Calculated properties

Q: What does MACE-MPA-0 (machine-learned potential) give for monoclinic Cd₄ZnTe₅ [#8]?
A: The cell volume per atom is 35.2 Å3/atom.

Q: What does DFT-PBEsol give for chalcopyrite MgSiAs2 [I-42d]?
A: The cell volume per atom is 23.4 Å3/atom.

Q: What does DFT-PBE give for PbSnSTe [Pmm2] (+0.5% biaxial strain in the (001) plane)?
A: The cell volume per atom is 32.4 Å3/atom.

Q: What does DFT-PBE give for rhombohedral ScAlO₃ [#155] (ε_biax = -1.5% in the (101̄0) plane)?
A: The cell volume per atom is 10.1 Å3/atom.
Experimentally, unstrained ScAlO3 (Pnma) has a volume of 9.30 Å³/atom (293 K, diffraction).

Q: What does PBE+D3(BJ) give for rhombohedral ZnGeN₂ [#160]?
A: The cell volume per atom is 11.8 Å3/atom.
In experiments on ZnGeN2 (Pna21), the volume is 11.40 Å³/atom (diffraction).

Task: estimate the LDA+U result for Rb3CrBr6 [I4/mmm].
Answer: cell volume per atom 36.6 Å3/atom

Task: estimate the MEAM (force field) result for MnFeNi6 [P4/mmm].
Answer: cell volume per atom 11.3 Å3/atom

Q: What does PET-OMat-S (machine-learned potential) give for tetragonal HfNiSi₂ [#123]?
A: The cell volume per atom is 14.3 Å3/atom.

Task: estimate the GFN1-xTB (tight binding) result for NiSi2 [I4/mcm] (+1.6% biaxial strain in the (001) plane).
Answer: cell volume per atom 14.7 Å3/atom
Measurements on unstrained NiSi2 (Fm-3m) find a volume of 13.17 Å³/atom (diffraction).

Q: What does DFT-PBEsol give for rutile TiO2 [P42/mnm] (-1.5% biaxial strain in the (001) plane)?
A: The cell volume per atom is 10.1 Å3/atom.
In the lab, unstrained TiO2 (P42/mnm) shows a volume of 10.38 Å³/atom (diffraction).

Q: What does PET-OMat-S (machine-learned potential) give for orthorhombic TaNb₄CN₄ [#38] (pressure: 4 GPa)?
A: The cell volume per atom is 11.1 Å3/atom.

Task: estimate the MACE-MPA-0 (machine-learned potential) result for tetragonal ScZnTlC₂ [#115] (pressure: 20 GPa).
Answer: cell volume per atom 14.0 Å3/atom

Q: What does DFT-PBEsol give for trigonal Ru₂Co₅Ge₂Si₂ [#156]?
A: The cell volume per atom is 12.3 Å3/atom.

Task: estimate the PET-OMat-S (machine-learned potential) result for cubic CrCoZnSi [#216] (pressure: 6 GPa).
Answer: cell volume per atom 11.8 Å3/atom

Task: estimate the PBE+D3(BJ) result for SnPtSe4 [C2/m].
Answer: cell volume per atom 22.9 Å3/atom

Q: What does MACE-MPA-0 (machine-learned potential) give for monoclinic K₆TaNbS₁₆ [#5]?
A: The cell volume per atom is 26.8 Å3/atom.

Task: estimate the DFT-r2SCAN result for K2SnGeCl6 [Pm] (+0.75% biaxial strain in the (100) plane).
Answer: cell volume per atom 30.4 Å3/atom

Q: What does MACE-MPA-0 (machine-learned potential) give for monoclinic InNa₇O₄ [#10] (remark: doubtful: it relaxed to a cell whose proportions differ from the given one's by over 8%)?
A: The cell volume per atom is 21.4 Å3/atom.

Task: estimate the PET-OMat-S (machine-learned potential) result for tetragonal BaSrZr₂O₆ [#123].
Answer: cell volume per atom 14.9 Å3/atom

Task: estimate the PET-MAD-S 1.6 (machine-learned potential) result for orthorhombic ZrTaSi₂ [#26].
Answer: cell volume per atom 16.2 Å3/atom

Q: What does DFT-PBE give for MgInAlO4 [R3m] (at 1.5 GPa)?
A: The cell volume per atom is 11.4 Å3/atom.

Q: What does rVV10 give for Ba2SnGeF8 [P4mm]?
A: The cell volume per atom is 16.7 Å3/atom.

Q: What does SCAN give for cubic Ti [#225]?
A: The cell volume per atom is 17.1 Å3/atom.
Experimentally, Ti (P63/mmc) has a volume of 17.64 Å³/atom (diffraction).

Q: What does r2SCAN+D3(BJ) give for SbB6N7 [Fmm2]?
A: The cell volume per atom is 10.1 Å3/atom.